Computed values

rutile-type TiO2 with 1 Al and 1 Ta substituted on the Ti sublattice per 8-formula-unit cell, film orientation: (110), biaxial strain: -2%, space group: Cm, configuration: lowest in energy found, axes: ideal rutile cell with a ≤ b by DFT (PBEsol) (remark: not checked against measurements; for one orientation of the dopants) -> lattice constant a 4.575 Å, lattice constant b 4.575 Å, lattice constant c 2.890 Å, volume per formula unit 30.24 Å³, largest deviation of a cell angle from 90° 1.6 degrees
the 180° domain wall on (10-10) in wurtzite Al0.500Sc0.250Y0.250N, the zigzag inversion boundary IDB*, one random arrangement of 216 sites by r2SCAN+rVV10 -> lattice constant a (of a single domain) 3.412 Å, lattice constant c (of a single domain) 5.106 Å
YNiGa2 (Cmcm), axes a < c < b by r2SCAN meta-GGA -> lattice constant a 4.069 Å, lattice constant b 10.172 Å, lattice constant c 6.624 Å [experimental value: a = 4.131, b = 10.05, c = 6.62 Å (diffraction, on the paper's own axes)]
Ca-substituted polar orthorhombic Hf0.5Zr0.5O2 with Ca on 6.25% of cation sites and 3.12% of the O sites vacant to compensate it, (001) film, +2% epitaxial strain, one Hf15Zr15Ca2O62 SQS supercell by DFT-LDA (remark: not checked against measurements) -> lattice constant a 5.305 Å, lattice constant b 5.102 Å, lattice constant c 4.987 Å
boron-doped wurtzite AlN (16.7% of cation sites) with dopants only in alternate basal planes, no external stress, supercell composition Al40B8N48 by HSE06 hybrid DFT (remark: not checked against measurements) -> lattice constant a 3.041 Å, lattice constant c 4.823 Å
C15 Laves phase BaPt2 by r2SCAN meta-GGA -> lattice constant a 7.991 Å [experimental value: a = 7.904 Å (MgCu2 type)]
Gd,Ce-codoped polar orthorhombic (Pca2_1) HfO2 with Gd on 6.25% and Ce on 3.12% of the cation sites and compensating vacancies on 1.56% of the O sites, zero stress, one Hf29Gd2CeO63 special quasirandom structure (SQS) by DFT-LDA (remark: not checked against measurements) -> lattice constant a 5.204 Å, lattice constant b 5.010 Å, lattice constant c 5.043 Å
(21-30) 180° domain wall in wurtzite Ga0.870Sc0.130N, an IDB* broken by a kink at every 2.5 cells, which steps forward by shifting these kinks along, for one random draw of 216 sites with no configurational averaging by r2SCAN+rVV10 -> lattice constant a (of a single domain) 3.220 Å, lattice constant c (of a single domain) 5.198 Å